Computed values

- MgAg2SnS4 in P-42m, -3% biaxial strain in the (001) plane: HSE06 (remark: without LO-TO splitting) highest phonon wavenumber at q = 0 (without LO–TO splitting) 369 1/cm
- Hg<sub>2</sub>Mg<sub>2</sub>Se<sub>3</sub>Te in R3m, +1% biaxial strain in the (11-20) plane: r2SCAN+SOC computed energy gap 0.2 eV
- CdLa<sub>3</sub>O in Pm-3m: PET-MAD-S 1.6 (machine-learned potential) softest optical mode frequency at q = 0 (negative if unstable) 58.38 1/cm
- AgY<sub>5</sub> in P4/mmm: PBEsol (remark: doubtful) free-carrier plasma energy in the c direction 2.150 eV
- AgCuMnSiTe<sub>4</sub> in I-4: HSE06 computed energy gap 1.3 eV
- CrNb<sub>3</sub>V<sub>2</sub> in Cmmm: vdW-DF3-opt2 computed energy gap 0.0 eV
- VAg in P4/nmm, at 16 GPa: HSE06 cell volume per atom 14 Å³/atom
- AgAs<sub>2</sub>CdLa in P3m1: LAK (remark: doubtful: it includes the strain energy of another functional's geometry) E<sub>f</sub> -0.8 eV atom⁻¹
- MgTa2C in R-3m: PBEsol cell volume per atom 15 Å³/atom
- Li3PS4 in I-42m: LDA static dielectric constant κ 7
- As<sub>2</sub>Ge<sub>2</sub>ScZr in P4mm: LDA computed energy gap 0.0 eV
- GaN in P4<sub>2</sub>/mnm: r2SCANh computed smallest direct gap 3.027 eV [measured: GaN (wurtzite, P63mc): band gap = 3.5 eV]